First-principles data

Ga2AlP2As [P3m1, no. 156]
functional: mBJ
calculated smallest direct gap: 2.247 eV

cubic SrTiO3 [Pm-3m, no. 221]
functional: GW (G₀W₀@PBE)
calculated smallest direct gap: 3.757 eV
experimental value: smallest direct gap 3.77 eV (cubic perovskite, single crystal, 300 K, spectroscopic ellipsometry)

Y2O3 [P-3m1, no. 164], keeping the La2O3 lattice
functional: PBE
calculated smallest direct gap: 3.261 eV
experimental value: unstrained Y2O3 (Ia-3): band gap 5.6 eV (approximate)

MgScGaO4 [R3m, no. 160], +3% equibiaxial strain in (0001)
functional: r2SCAN
calculated smallest direct gap: 3.803 eV

BaSnHf2O6 [P4/mmm, no. 123]
functional: PBE0
calculated smallest direct gap: 4.964 eV

Bi2Se3 [Pnma, no. 62]
functional: LDA
calculated smallest direct gap: 0.832 eV
experimental value: Bi2Se3 (layered, ambient-pressure phase, R-3m): band gap 0.16 eV (optical)

antifluorite K2O [Fm-3m]
functional: LDA (VWN)
calculated smallest direct gap: 2.242 eV

SiGeN2O [P21], +1% biaxial strain in the (100) plane
functional: PBEsol
calculated smallest direct gap: 3.675 eV

Hg11Ga4P4Cl16 [C2/m, no. 12]
functional: HSE06@PBE
calculated smallest direct gap: 3.148 eV

cubic NaTaO3 [Pm-3m, no. 221]
functional: r2SCAN+SOC
calculated smallest direct gap: 3.336 eV
experimental value: NaTaO3 (perovskite, Pnma): band gap 4.0 eV (approximate)

zinc-blende BeSe, +3% shear deformation between [110] and [001]
functional: GLLB-SC
calculated smallest direct gap: 5.783 eV
experimental value: unstrained BeSe (zincblende, F-43m): smallest direct gap 5.5 eV (direct gap at zone centre)

SnGeO2 [Pmc21]
functional: LDA
calculated smallest direct gap: 1.616 eV

Mg5ZnO6 [Cmmm, no. 65], external pressure of 12 GPa
functional: HSE06@PBE
calculated smallest direct gap: 6.258 eV

CaMg3H8 [Immm]
functional: PBE+D3(BJ)
calculated smallest direct gap: 3.372 eV

ordered Sc0.5In0.5N [P4/mmm, no. 123], -1.5% strain applied along the [001] axis
functional: GW (G₀W₀@LDA)
calculated smallest direct gap: 1.816 eV

BN [P-6m2, no. 187], +1% equibiaxial strain in (0001)
functional: GW (G₀W₀@PBEsol)
calculated smallest direct gap: 6.016 eV
experimental value: BN (hexagonal (layered), P63/mmc): smallest direct gap 6.42 eV (film, 300 K, photocurrent excitation spectroscopy)

1T-HfSe2
functional: GW (G₀W₀@PBE)
calculated smallest direct gap: 2.298 eV
experimental value: smallest direct gap 2.02 eV (1T, reflectivity)

TiSiC2 [R3m, no. 160], keeping the HfSiC2 lattice
functional: PBE
calculated smallest direct gap: 1.322 eV

rock-salt SrSe [Fm-3m]
functional: PBE0@PBE
calculated smallest direct gap: 4.497 eV
experimental value: smallest direct gap 4.47 eV (NaCl structure, 2 K, at X)

In3GaN4 [P3m1], +0.5% biaxial strain in the (0001) plane
functional: HSE06
calculated smallest direct gap: 1.003 eV

ordered Hf0.5Ti0.5O2 [I-4m2, no. 119], +0.75% shear deformation between [110] and [001]
functional: HSEsol
remark: doubtful: the cells may differ in a second way, such as a distortion that only some of them made, so their differences needn't come from the stated change
calculated smallest direct gap: 4.319 eV

beta-Zn2V2O7 [C2/m], at 3 GPa
functional: PBE
calculated smallest direct gap: 2.206 eV

orthorhombic CsPbBr3
functional: PBE
calculated smallest direct gap: 2.984 eV

cubic YOF [F-43m, no. 216]
functional: GW (G₀W₀@PBE)
calculated smallest direct gap: 8.043 eV
experimental value: YOF (R-3m): band gap 7.2 eV (powder)